DFT results

Task: estimate the r2SCAN result for orthorhombic Gd3AlS6 [Cmc2_1].
Answer: energy of formation -2.1 eV/atom

Task: estimate the r2SCAN+U result for Li3VO4 [Pnma].
Answer: volume 11 Å³/atom
In experiments on Li3VO4 (Pmn21), the volume is 10.65 Å³/atom (diffraction).